DFT results

With DFT-PBE, we obtain for Cu2SnS3 in Cc (+2.4% biaxial strain in the (001) plane, other dimensions held) a total energy per atom referenced to zero strain of 10.39 meV/atom and a mean biaxial stress (tension positive) of 3.351 GPa.

With DFT-PBEsol, we obtain for TaRu2Ag in Fm-3m an a-axis lattice constant of 6.226 Å, a density of 13.51 g/cm^3, a mean nearest-neighbour distance of 2.696 Å, a minimum distance from Ta to its nearest neighbors of 2.696 Å and a largest Ta–ligand distance in the first coordination shell of 2.696 Å.

Calculations on HfSi₅C₄Ge₂ in Pmm2 ((100) plane strained biaxially by +1.6%) with GFN1-xTB (tight binding) yield an average DOS within approximately ±0.4 eV of the Fermi level of 0.144 states/eV per atom.

Calculations on NiAs (nickel arsenide) in Fm-3m with revPBE yield a formation enthalpy of 0.12 eV/atom. In the lab, NiAs (P63/mmc) shows a formation enthalpy of -73.291 kJ/mol (single crystal, 298.15 K).

Calculations on Ta₂P₃ in Pnma with LAK yield a computed band gap of 0.00 eV.

Calculations on Pd₂MnNiO₄ in C2/m (cell parameters taken from Pd₂CoNiO₄) with DFT-PBE yield a magnetic moment per atom of 0.54 μB per atom.

With HSE06@PBE, we obtain for Na₆LiAgS₄ in C2/m ((010) plane strained biaxially by -2%) a computed direct band gap of 3.698 eV.

With DFT-PBEsol, we obtain for Ge₂SnSiO₈ in Pmmm a reciprocal of the direction-averaged inverse hole effective mass of 1.448 mₑ.

With hybrid DFT (HSE06), we obtain for Rb4CrPtF12 in R-3m (on the lattice of K4CrPtF12) a computed band gap of 0.00 eV.

Calculations on TaNb₂Ru₃ in P4/mmm (-3.6% (100) biaxial strain, out-of-plane dimension fixed) with DFT-PBE yield a mean nearest-neighbour distance of 2.669 Å, a minimum distance from Ta to its nearest neighbors of 2.651 Å and a largest Ta–ligand distance in the first coordination shell of 2.651 Å.

Calculations on CoAuInBi in Pmn2₁ ([001], [010] shear strain component = +4.5%) with DFT (LDA) yield an average DOS within approximately ±0.2 eV of the Fermi level of 0.629 states/eV per atom.

With WC, we obtain for KAgO in F-43m (remark: without LO-TO splitting) a highest Γ-point phonon frequency of 264 cm⁻¹.

With SevenNet-l3i5 (machine-learned potential), we obtain for Cu4AuAgSn4 in Pm (remark: without LO-TO splitting) a highest Γ-point phonon frequency of 180 cm⁻¹.

Calculations on orthorhombic silver sulphate in Fddd (-3% (100) biaxial strain, out-of-plane dimension fixed) with DFT-PBEsol yield a reciprocal of the direction-averaged inverse hole effective mass of 1.117 mₑ, a total energy per atom referenced to zero strain of 16.46 meV/atom and a mean biaxial stress (tension positive) of -6.570 GPa.

Calculations on ordered Ge₀.₅Si₀.₅O₂ in Cmmm (-1.2% uniaxial deformation along [001]) with DFT-PBEsol yield a V/N of 8.5 Å³ per atom.

Calculations on ordered Ge₀.₂₅Si₀.₇₅O₂ in P-4 (+2% uniaxial deformation along [100]) with GLLB-SC (remark: doubtful) yield a reciprocal of the direction-averaged inverse hole effective mass of 5.258 mₑ.

With DFT (LDA), we obtain for TaNbN2 in P4/mmm a V/N of 10.3 Å³ per atom.

With DFT-PBEsol, we obtain for SbSc₃O₆ in R3 (cell parameters taken from SbIn₃O₆) a computed band gap of 2.67 eV.

With DFT-PBEsol, we obtain for AgAu3InBi in P-6m2 an average DOS within approximately ±0.2 eV of the Fermi level of 0.362 states/eV per atom.

Calculations on ordered Cd₀.₂₅Zn₀.₇₅O in Cm (P1 atomic arrangement with 46% mixed pairs) with DFT-PBEsol (remark: doubtful: the gap is so narrow that the bands may be inverted) yield a m_e* of 0.07 mₑ.

With BLYP, we obtain for cubic BaFeO₃ in Pm-3m an average DOS within approximately ±0.2 eV of the Fermi level of 0.229 states/eV per atom, a spin polarisation near the Fermi level of -21.17 % and a largest on-site spin moment of 2.726 μ_B.

Calculations on NaNiTi₂O₆ in C222 with PBE+U yield a formation enthalpy of -2.58 eV/atom.

Calculations on ZnCr₂O₄ (zinc chromite) in Fd-3m ((001) plane strained biaxially by +2.4%) with DFT (r2SCAN) (remark: not the ground state) yield a V/N of 10.5 Å³ per atom. When unstrained ZnCr2O4 (Fd-3m) is measured, the volume is 10.32 Å³/atom (298 K, diffraction).

Calculations on ordered Sn₀.₇₅Si₀.₂₅C in P-43m with PBE+D3 yield a formation enthalpy of 0.66 eV/atom.

Calculations on ordered Mg₀.₄Zn₀.₆O in R3m (pressurized to 1.5 GPa) with DFT-PBEsol yield an a-axis lattice constant of 3.221 Å, a lattice parameter c of 39.16 Å, a density of 4.598 g/cm^3, a mean nearest-neighbour distance of 1.963 Å, a minimum distance from Zn to its nearest neighbors of 1.964 Å and a largest Zn–ligand distance in the first coordination shell of 1.978 Å.

With DFT (LDA), we obtain for Ta₂Ru₂Ni₃Si₈ in R3m ((0001) plane strained biaxially by +0.5%) an average DOS within approximately ±0.4 eV of the Fermi level of 0.473 states/eV per atom.

With HSE06@PBE, we obtain for HfSi₃O₈ in Fmm2 (pressurized to 1.5 GPa) a computed band gap of 6.53 eV.

Calculations on CuNi₄GaSe₈ in F-43m ((110) plane strained biaxially by +1.5%) with DFT (r2SCAN) yield an average DOS within approximately ±0.4 eV of the Fermi level of 0.579 states/eV per atom.

With DFT-PBE, we obtain for LaSbFe₂O₆ in R32 (remark: doubtful: it includes the strain energy of another functional's geometry) a formation enthalpy of -1.76 eV/atom.

With DFT-PBEsol, we obtain for TiTaSiGe in Pmmm ((001) plane strained biaxially by +2.25%) an a-axis lattice constant of 3.653 Å, a b-axis length of 4.694 Å, a lattice parameter c of 7.359 Å, a density of 8.671 g/cm^3, a mean nearest-neighbour distance of 2.578 Å and a minimum distance from Ta to its nearest neighbors of 2.621 Å.

With DFT-PBE, we obtain for CaF2-type nickel disilicide (-3% uniaxial deformation along [001]) (remark: without LO-TO splitting) a highest Γ-point phonon frequency of 360 cm⁻¹.

Calculations on ordered In₀.₅Ga₀.₅S in P6₃mc ((0001) plane strained biaxially by +1.5%) with PET-MAD-S 1.6+D3(BJ) (machine-learned potential) yield a V/N of 24.3 Å³ per atom.